Calculated properties

zinc-blende ZnPo; PET-MAD-S 1.6 (machine-learned potential); shear modulus (Hill average): 18.08 GPa; Young's modulus (Hill average): 47.38 GPa; elastic constant C11: 56.78 GPa; elastic constant C12: 33.94 GPa; elastic constant C44: 24.61 GPa; Poisson's ratio (Hill average): 0.310
Cs2N3I in P4/mbm; GGA-PBEsol; shear modulus (Hill average): 8.43 GPa; Young's modulus (Hill average): 21.30 GPa; elastic constant C11: 27.02 GPa; elastic constant C12: 10.43 GPa; elastic constant C13: 9.09 GPa
Ba2VO4 in I4/mmm; r²SCAN; shear modulus (Hill average): 50.56 GPa; Young's modulus (Hill average): 129.4 GPa; elastic constant C11: 182.4 GPa; elastic constant C12: 54.86 GPa; elastic constant C13: 60.22 GPa; elastic constant C33: 166.6 GPa
CaFeNiSi2 in I-4m2; HSE; shear modulus (Hill average): 91.35 GPa; Young's modulus (Hill average): 217.5 GPa; elastic constant C11: 260.3 GPa; elastic constant C12: 60.40 GPa; elastic constant C13: 63.41 GPa; elastic constant C33: 175.3 GPa
NbWIrCu in Pmm2; PET-OMat-S (machine-learned potential); shear modulus (Hill average): 87.24 GPa; Young's modulus (Hill average): 232.8 GPa; Poisson's ratio (Hill average): 0.334; longitudinal speed of sound in a polycrystal: 4.904 km/s; transverse speed of sound in a polycrystal: 2.447 km/s; elastic Debye temperature: 330.2 K
ilmenite-type LiNbO3; MACE-MPA-0 (machine-learned potential); shear modulus (Hill average): 30.88 GPa; Young's modulus (Hill average): 81.44 GPa; elastic constant C11: 170.2 GPa; elastic constant C12: 72.05 GPa; elastic constant C13: 20.64 GPa; elastic constant C33: 127.9 GPa; vs lab value: LiNbO3 (R3c): shear modulus = 68 GPa, Young's modulus = 170 GPa
Cs2RhI5 in P4/mmm; SevenNet-0 (machine-learned potential); shear modulus (Hill average): 3.14 GPa; Young's modulus (Hill average): 8.01 GPa; elastic constant C11: 9.45 GPa; elastic constant C12: 1.61 GPa; elastic constant C13: 4.16 GPa; elastic constant C33: 19.62 GPa
Hf2Ti2NbN5 in R-3m; PET-MAD-S 1.6 (machine-learned potential); shear modulus (Hill average): 131.1 GPa; Young's modulus (Hill average): 330.9 GPa; elastic constant C11: 386.6 GPa; elastic constant C12: 123.6 GPa; elastic constant C13: 174.5 GPa; elastic constant C33: 367.8 GPa
Mg2GeO4 in C2/m; rigid-ion Morse (force field); shear modulus (Hill average): 57.36 GPa; Young's modulus (Hill average): 151.9 GPa; Poisson's ratio (Hill average): 0.324; longitudinal speed of sound in a polycrystal: 7.101 km/s; transverse speed of sound in a polycrystal: 3.625 km/s; elastic Debye temperature: 560.0 K; vs lab value: Mg2GeO4 (Pnma): transverse speed of sound = 4.22 km/s (polycrystal, 98.3% dense, 293 K, ultrasonic); Mg2GeO4 (olivine structure, Pnma): longitudinal speed of sound = 7.31 km/s (polycrystal, bulk density 4.038 g/cm3); Mg2GeO4 (spinel, Fd-3m): shear modulus = 110 GPa (single crystal, 298 K)
ordered LiTaSe0.5Te1.5 in P3m1, at p = 4 GPa; GGA-PBEsol; shear modulus (Hill average): 49.67 GPa; Young's modulus (Hill average): 123.6 GPa; elastic constant C11: 156.2 GPa; elastic constant C12: 42.40 GPa; elastic constant C13: 54.48 GPa
CaLa2O4 in Fd-3m; MACE-MPA-0+D3(BJ) (machine-learned potential); shear modulus (Hill average): 38.42 GPa; Young's modulus (Hill average): 100.9 GPa; elastic constant C11: 132.5 GPa; elastic constant C12: 68.82 GPa; elastic constant C44: 43.54 GPa; Poisson's ratio (Hill average): 0.313
Sc2ZrIn in P4/mmm; PET-OMat-S (machine-learned potential); shear modulus (Hill average): 37.85 GPa; Young's modulus (Hill average): 95.48 GPa; elastic constant C11: 110.7 GPa; elastic constant C12: 31.09 GPa; elastic constant C13: 57.76 GPa; elastic constant C33: 84.96 GPa
ZrSi3C4 in Amm2, keeping the TiSi3C4 lattice; GFN1-xTB (tight binding); shear modulus (Hill average): 61.90 GPa; Young's modulus (Hill average): 172.1 GPa; Poisson's ratio (Hill average): 0.390; longitudinal speed of sound in a polycrystal: 9.152 km/s; transverse speed of sound in a polycrystal: 3.886 km/s
Ba2SrRuS6 in I4/m; MACE-MPA-0 (machine-learned potential); shear modulus (Hill average): 9.89 GPa; Young's modulus (Hill average): 28.11 GPa; elastic constant C11: 74.17 GPa; elastic constant C12: 73.27 GPa; elastic constant C13: 31.75 GPa; elastic constant C33: 109.3 GPa
MgAl2GeN4 in I-42m; SG4; shear modulus (Hill average): 97.68 GPa; Young's modulus (Hill average): 248.8 GPa; elastic constant C11: 265.1 GPa; elastic constant C12: 133.4 GPa; elastic constant C13: 154.2 GPa
Ta5Pd in P4/mmm; EAM (force field); shear modulus (Hill average): 61.54 GPa; Young's modulus (Hill average): 166.6 GPa; elastic constant C11: 242.3 GPa; elastic constant C12: 161.6 GPa; elastic constant C13: 163.4 GPa; elastic constant C33: 240.9 GPa
AgZn5 in P4/mmm; PET-OMAD-S (machine-learned potential); shear modulus (Hill average): 16.87 GPa; Young's modulus (Hill average): 47.94 GPa; elastic constant C11: 123.6 GPa; elastic constant C12: 89.54 GPa; elastic constant C13: 91.81 GPa; elastic constant C33: 114.4 GPa
La4PdPt3Si4 in Cc; PET-OMat-S (machine-learned potential); shear modulus (Hill average): 26.17 GPa; Young's modulus (Hill average): 72.21 GPa; highest zone-centre vibration of the computed cell: 324.9 cm⁻¹; energy relative to the C2 order: 0.068 meV/atom; Poisson's ratio (Hill average): 0.379; longitudinal speed of sound in a polycrystal: 4.007 km/s
As2S2Se in R3m; PET-OMAD-S+D3(BJ) (machine-learned potential); shear modulus (Hill average): 28.66 GPa; Young's modulus (Hill average): 72.80 GPa; elastic constant C11: 106.3 GPa; elastic constant C12: 37.17 GPa; elastic constant C13: 33.81 GPa; elastic constant C33: 66.32 GPa
Ba2CN2H2 in P-3m1; GGA-PBEsol; shear modulus (Hill average): 9.04 GPa; Young's modulus (Hill average): 25.29 GPa; elastic constant C11: 64.74 GPa; elastic constant C12: 27.96 GPa; elastic constant C13: 29.97 GPa
ordered YSe0.25S0.75 in Cmmm; PET-OMAD-S (machine-learned potential); shear modulus (Hill average): 38.84 GPa; Young's modulus (Hill average): 102.5 GPa; Poisson's ratio (Hill average): 0.319; longitudinal speed of sound in a polycrystal: 5.276 km/s; transverse speed of sound in a polycrystal: 2.718 km/s; elastic Debye temperature: 328.7 K
CaPdPO6 in P312; r²SCAN; shear modulus (Hill average): 64.53 GPa; Young's modulus (Hill average): 166.2 GPa; elastic constant C11: 298.6 GPa; elastic constant C12: 131.3 GPa; elastic constant C13: 70.99 GPa; elastic constant C33: 141.4 GPa
cubic ZrO2 in Fm-3m; MACE-MPA-0 (machine-learned potential); shear modulus (Hill average): 81.94 GPa; Young's modulus (Hill average): 219.8 GPa; Poisson's ratio (Hill average): 0.342; longitudinal speed of sound in a polycrystal: 7.554 km/s; transverse speed of sound in a polycrystal: 3.707 km/s; elastic Debye temperature: 550.0 K; vs lab value: Young's modulus = 200 GPa (cubic, ceramic, 293 K), Poisson's ratio = 0.31 (cubic, 298 K); ZrO2 (monoclinic, P21/c): shear modulus = 96.5 GPa; ZrO2 (phase not stated): longitudinal speed of sound = 7020 m/s (ceramic, sample density 5.70 g/cm3), transverse speed of sound = 3660 m/s, or 3.66 km/s (ceramic, sample density 5.70 g/cm3)
Ag2HgSnSTe3 in Cc; GGA-PBEsol; shear modulus (Hill average): 13.50 GPa; Young's modulus (Hill average): 36.93 GPa; Poisson's ratio (Hill average): 0.368; longitudinal speed of sound in a polycrystal: 3.155 km/s; transverse speed of sound in a polycrystal: 1.442 km/s; elastic Debye temperature: 155.1 K